- WNi3Zn2 [P4/mmm]: r2SCAN+rVV10 volume 12 Å³/atom
- ZnAlAsSe [R3m], under biaxial strain of -1.5% in the (0001) plane: r2SCAN volume 22 Å³/atom
- Mo3Rh2Ni [P-6m2]: r2SCAN volume 14 Å³/atom
- RaSrPd2O6 [P3m1]: PBEsol volume 15 Å³/atom
- PtIn4 [Pm-3m]: PET-OMat-S (machine-learned potential) volume 29 Å³/atom
- ZrHfGa6 [P4/mmm]: PET-OMat-S (machine-learned potential) volume 17 Å³/atom
- CrPdFe2Ni2 [Imm2]: HSE06 (remark: not the ground state) volume 13 Å³/atom
- Pb2Ge7Si [Imm2]: r2SCAN volume 26 Å³/atom
- KNa2LaI6 [R3]: r2SCAN volume 44 Å³/atom
- CuHg2InSe4 [I-42m]: PBEsol volume 26 Å³/atom
- Fr2ZnF5 [P4/mmm], +2% uniaxial strain along [110]: r2SCAN volume 23 Å³/atom
- ramsdellite TiO2 [Pnma]: r2SCAN volume 11 Å³/atom [measured: volume 11.43 Å³/atom (diffraction)]